Simulation summary

Compound; Symmetry; Case; Method; Remark; Result; experimental value
hexagonal ILiO₃; -; -; HSEsol; of the electrons alone, at long wavelengths; "refr. index 1.85; linear birefringence 0.127"; refractive index 1.86 (single crystal), size of the birefringence 0.1406 (α, single crystal, at 1060 nm)
Mg2Si; Fm-3m; -; rVV10; -; "longitudinal elastic wave velocity 7.57 km s⁻¹; vT 4.77 km s⁻¹; Debye temperature TD 563 K"; Debye temperature 570 K (from elastic constants, resonant ultrasound)
scheelite-type MoO₄Sr; -; geometry optimized with r2SCAN; r2SCAN with independent particles and HSE06's gap; -; high-frequency dielectric constant 3.91; -
Y-124 (Ba₂Cu₄O₈Y); -; -; r2SCAN+rVV10; -; "elastic constant C33 204 GPa; elastic constant C44 18.9 GPa; elastic constant C66 61.6 GPa"; -
Pb2VO2(SeO3)2Cl; P21; on the r2SCAN structure; r2SCANh; -; theoretical direct band gap 2.40 eV; -
Fe₂O₉Se₃; P6₃/m; -; PBE+D3; "D3 may have made this false; in its own antiferromagnetic order"; net magnetic moment μ 0.0 μB/atom; -
CsHgSe₃Y; Cmcm; -; vdW-DF2; -; atomic volume 35 Å³/atom; volume 30.65 Å³/atom (153 K, diffraction)
CuHgO₆Se₂; P2₁/c; -; revPBE+D3; -; atomic volume 15 Å³/atom; volume 14.51 Å³/atom (293 K, diffraction)